Calculated properties

compound & space group & case & experiment & functional & calculated E$_g$^dir [eV] \\
\hline
ordered Sc$_{0.25}$Ga$_{0.25}$Al$_{0.5}$N & P3m1 & -1.5% (0001) biaxial strain & - & DFT-PBE & 3.102 \\
ordered AlTe$_{0.5}$Se$_{0.25}$S$_{0.25}$ & P3m1 & under biaxial strain of +1.6% in the (0001) plane, other dimensions fixed & - & GW (G0W0 from PBEsol) & 1.738 \\
sinoite (Si$_2$N$_2$O) & - & ε_[100] = +2%, uniaxial & - & GW (G0W0 from PBE) & 6.801 \\
Sr$_2$BiTaO$_6$ & R-3 & - & - & DFT-r2SCAN & 2.764 \\
ordered Na$_{0.8}$Li$_{0.2}$Br & I4/mmm & - & - & DFT-PBE & 4.065 \\
CaZnCl$_4$ & - & freestanding sheet & - & r²SCAN+D3(BJ) & 5.004 \\
GaAl$_2$Sb$_3$ & P3m1 & - & - & GW (G0W0 from PBE) & 1.082 \\
ordered Mg$_{0.5}$Zn$_{0.5}$O & Pmmn & - & Mg0.5Zn0.5O (alloy, P63mc): band gap = 4.5 eV (film) & HSE06@PBE & 4.772 \\
MgCdSn2O6 & R3 & +1.5% biaxial strain in the (10-10) plane & - & PBEsol+D3 & 1.647 \\
SiO2 & P6222 & -3% biaxial strain in the (10-10) plane & unstrained SiO2 (P42/mnm): optical gap = 8.75 eV (single crystal, 290 K, optical absorption threshold) & HSE06@PBE & 7.732 \\
CuPt-ordered In$_{0.5}$Ga$_{0.5}$As & R3m & +1.5% (0001) biaxial strain & In0.5Ga0.5As (alloy, F-43m): band gap = 0.72 eV (polycrystal, 300 K, direct, n = 5e16 to 2.5e18 cm-3, photoconductivity) & r²SCAN+D3(BJ) & 0.204 \\
FePI & Pmn2$_1$ & ε_[010] = -2%, uniaxial & - & GW (G0W0 from PBE) & 0.925 \\